DFT results

Within GGA-PBEsol, orthorhombic hafnium orthosilicate in Cmmm is found to have a static relative permittivity of 22. As measured, HfSiO4 (amorphous) has a static permittivity of 11.

delta-niobium dihydride was studied in r²SCAN, where its V/N equals 8 Å3/atom. Experiment gives it a volume of 7.92 Å³/atom (diffraction).

Within GGA-PBEsol, PtAg3 in Pm-3m is found to have a density of states within about 0.2 eV of the Fermi energy of 0.336 states/eV per atom and an average electron speed at the Fermi level of 8.525 10⁵ m/s.

wurtzite SiGe in P63mc was studied in PET-OMat-S (machine-learned potential), where its total-energy difference E − E_Pm equals 12.64 meV atom⁻¹.